Ba3Lu2O7 in I4/mmm, at 12 GPa / rev-vdW-DF2 / average DOS within approximately ±0.4 eV of the Fermi level: 0.711 states/eV per atom
ordered Ni$_{2}$Si$_{0.5}$Ge$_{0.5}$ in Imma, orthorhombic / HSE06 hybrid DFT / average DOS within approximately ±0.4 eV of the Fermi level: 0.183 states/eV per atom
BaMn$_{2}$Sb$_{2}$ in Fmmm, orthorhombic / SCAN+rVV10 / average DOS within approximately ±0.4 eV of the Fermi level: 0.640 states/eV per atom / spin polarisation near the Fermi level: -37.79 % / max. atomic spin moment m$_{s}$: 3.912 μ_B; vs expt.: BaMn2Sb2 (tetragonal ThCr2Si2-type, I4/mmm): ordered moment 3.83 μB (single crystal, for Mn, 6 K, single-crystal neutron diffraction)
Co8B3C in P422 / PBEsol+SOC / average DOS within approximately ±0.4 eV of the Fermi level: 1.054 states/eV per atom / max. atomic spin moment m$_{s}$: 0.889 μ_B / largest single-atom μ$_{orb}$ (magnitude): 0.029 μ_B
LaSc$_{2}$In$_{2}$Ga in I4/mmm, tetragonal / r2SCAN meta-GGA / average DOS within approximately ±0.4 eV of the Fermi level: 0.625 states/eV per atom / largest normal-mode wavenumber at the simulation cell's Brillouin-zone center: 228.5 1/cm / ΔH$_{mix}$ relative to LaSc$_{2}$In$_{3}$ (P4/mmm) and LaSc$_{2}$Ga$_{3}$ (P4/mmm): 24.11 meV per atom
PtAlSn in F$\bar{4}$3m, cubic / DFT (PBEsol) (remark: doubtful) / average DOS within approximately ±0.4 eV of the Fermi level: 0.379 states/eV per atom
Ta$_{2}$Nb$_{2}$W$_{4}$BC$_{3}$ in Cm, monoclinic / HSE06 hybrid DFT / average DOS within approximately ±0.4 eV of the Fermi level: 0.301 states/eV per atom / ΔH$_{mix}$ relative to TaNbW$_{2}$C$_{2}$ (Pm) and TaNbW$_{2}$B$_{2}$ (Pm): -30.00 meV per atom
SrMgPdSnGe in C222$_{1}$, orthorhombic / r²SCAN+rVV10 / average DOS within approximately ±0.4 eV of the Fermi level: 0.382 states/eV per atom / ΔH$_{mix}$ relative to SrMgPdGe$_{2}$ (I$\bar{4}$m2) and SrMgPdSn$_{2}$ (I$\bar{4}$m2): 4.839 meV per atom